Calculations on a Ge-for-N substitution in a sheet of BN (1/16 substitution) with optB86b-vdW (remark: doubtful: it includes the strain energy of another functional's geometry) yield a substitution energy of 7.99 eV. Calculations on tetragonal AlIn (P4/mmm) with DFT-LDA yield a volume of 20.6 Å³ per atom. Calculations on a sheet of MoSSe (Pnma) (1 layer) with r2SCAN+D3(BJ) yield an electron affinity of 4.12 eV. Calculations on a (0001)-oriented hexagonal VSi2 surface (8.5 Å thin film) with r2SCAN meta-GGA yield a density of states within about 0.2 eV of the Fermi level of 0.371 states/eV per atom, a spin polarisation near the Fermi level of -12.29 % and a largest spin moment on one atom of 1.412 μB. With PBE+D3(BJ), we obtain for monoclinic AlIn2P2As (Cm) (remark: doubtful: it includes the strain energy of another functional's geometry) an energy of mixing from In3P2As and Al3P2As in the Cm structure of 15.10 meV/atom. Calculations on cubic Sr2TaTiO6 (Fm-3m) with SevenNet-0 (machine-learned potential) yield a shear modulus (Hill average) of 79.10 GPa, a Young's modulus (Hill average) of 204.3 GPa, a highest zone-centre vibration of the computed cell of 719.8 cm⁻¹, a Poisson's ratio (Hill average) of 0.291, a longitudinal speed of sound in a polycrystal of 6.466 km/s and a transverse speed of sound in a polycrystal of 3.509 km/s. Calculations on a (11-20)-oriented rhombohedral MgZnTe2 surface (R3m) (4.4 Å thin film) with DFT (PBEsol) yield an ionization potential of 5.68 eV. With DFT (PBE), we obtain for tetragonal HfTiO4 (I41/a) a formation energy of -3.29 eV per atom. Experiment gives HfTiO4 (orthorhombic alpha-PbO2 type, disordered, Pbcn) a formation enthalpy of -2034 kJ/mol (powder, 298 K, oxide-melt solution calorimetry with tabulated oxide enthalpies). With r2SCAN meta-GGA, we obtain for a neutral missing Ta atom in rhombohedral Li2TaNbO6 (R3) (40-atom supercell) a net spin moment of the cell of 5.001 μB and a largest spin moment on one atom of 0.885 μB. Calculations on α-Mg3Bi2 (P-3m1) with r2SCAN meta-GGA yield a formation energy of -0.29 eV per atom. When it is measured, the formation enthalpy is -126.8 kJ/mol. Calculations on a Mn-for-Cd substitution in rhombohedral NaCdO2 (R-3m) (with 25% manganese) with r2SCAN meta-GGA yield a net spin moment of the cell of 1 μB and a largest spin moment on one atom of 2.766 μB. With DFT (PBEsol), we obtain for a (100)-oriented tetragonal NaAlGe surface (P4/nmm) (8.3 Å thin film) a density of states within about 0.2 eV of the Fermi level of 0.137 states/eV per atom.